Task: estimate the r²SCAN result for TiAl3-type VPt3 (uniaxial [001] strain of -2%).
Answer: unit-cell parameter a 3.891 angstrom, unit-cell parameter c 7.753 angstrom, mass density 18.00 g/cc, mean distance to the closest neighbouring atom 2.746 angstrom, minimum first-shell distance around Pt 2.746 angstrom and longest Pt–X distance (X = first-shell neighbor) 2.752 angstrom
In the lab, unstrained VPt3 (I4/mmm) shows a = 3.846, c = 7.796 Å.

Q: What does r²SCAN give for Ti3VCo4 (P4/mmm, No. 123) (remark: doubtful: it includes the strain energy of another functional's geometry)?
A: The ΔEf is -0.4 eV/atom.

Q: What does HSE06 give for thallium lead triiodide (Pnma, No. 62)?
A: The theoretical VBM–CBM gap is 3.0 eV.
In the lab, TlPbI3 (Cmcm) shows a band gap of 2.23 eV (powder, 295 K, diffuse reflectance).

Q: What does WC give for Zr4MoCo (I422, No. 97)?
A: The theoretical VBM–CBM gap is 0.0 eV.

Task: estimate the HSE06 result for Ba2MnPtN (P4/mmm) (at 4 GPa).
Answer: theoretical VBM–CBM gap 0.0 eV

Task: estimate the PBEsol+DMFT result for VNi2Si3 (I-42d, No. 122).
Answer: theoretical VBM–CBM gap 0.0 eV

Task: estimate the PET-OMat-S (machine-learned potential) result for Co2Pt3Cu2 (R3m, No. 160).
Answer: ΔEf 0.0 eV/atom

Task: estimate the PBEsol result for Fe6SnGe (P4/mmm) (on the lattice of Fe6GaGe).
Answer: theoretical VBM–CBM gap 0.0 eV